According to DFT (PBE), a (001) film of VNi2 (about 8 Å thick, with Ag for the outermost Ni) has a density of states within about 0.2 eV of the Fermi level of 0.859 states/eV per atom.

At the WC level, Au<sub>2</sub>AgCa<sub>3</sub>PSb<sub>2</sub> (Pm) (remark: doubtful: it includes the strain energy of another functional's geometry) shows a formation energy of -0.79 eV per atom.

According to SevenNet-0 (machine-learned potential), PbAlZr<sub>4</sub> (11-20) (P-6m2) (10.0 Å film) has a surface energy of 1.05 J/m².

At the DFT-LDA level, Zn<sub>2</sub>MgO<sub>3</sub> (010) (Imm2) (19.4 Å film) (remark: doubtful: it includes the strain energy of another functional's geometry) shows a surface energy of 1.21 J/m².

As measured, NaCl (Fm-3m) has a bulk modulus of 24 GPa (NaCl structure, 298 K, adiabatic). At the PBEsol+D3(BJ) level, rocksalt sodium chloride shows a bulk modulus of 30 GPa.

According to DFT (PBE), InTiZrN (P-6m2) has a lattice constant a of 3.193 Å and a lattice constant c of 14.59 Å.

According to DFT (PBEsol), HfSnSiO<sub>6</sub> (P2) has a volume of 20.0 Å³ per atom.

At the DFT (PBEsol) level, the (010) surface of YScIn2N4 (Cm) (8.3 Å film) shows a surface energy of 2.11 J/m².

At the DFT (PBE) level, the (11-20) surface of In3P2As (P3m1) (8.3 Å film) shows an electron affinity of 3.73 eV.

At the DFT (PBE) level, In4AlGaN6 (Cm) shows a volume of 14.3 Å³ per atom.

At the DFT (PBEsol) level, Ga<sub>2</sub>InP<sub>3</sub> (10-10) (P6<sub>3</sub>mc) (10.2 Å film) shows an electron affinity of 4.07 eV.

As measured, YS (cubic, Fm-3m) has a density of 4.95 g/cm³ (theoretical density). According to DFT (PBE), yttrium monosulfide (YS) (Immm) has a density of 4.758 g/cm³, a mean distance to the nearest neighbour of 2.763 Å and a mean distance from Y to its 6 nearest neighbours of 2.764 Å.

When In2O3 (Ia-3) is measured, the electron affinity is 4.5 eV. At the DFT-LDA level, the (0001) surface of corundum-type In2O3 (R-3c) (4.9 Å film) shows an electron affinity of 5.04 eV.

At the r2SCAN meta-GGA level, a B<sub>C</sub> center (site 1 of 2) in AlTi<sub>6</sub>SiC<sub>4</sub> (P-6m2) (1 in 16) shows a substitution energy of 1.48 eV.

According to SevenNet-l3i5 (machine-learned potential), Al4P3As (R3m) has a bulk modulus of 82 GPa.

Measurements on NaTaO3 (Pnma) find a volume of 11.74 Å³/atom (diffraction). According to DFT (PBE), tetragonal NaTaO3 (P4/mbm) has a volume of 12.3 Å³ per atom.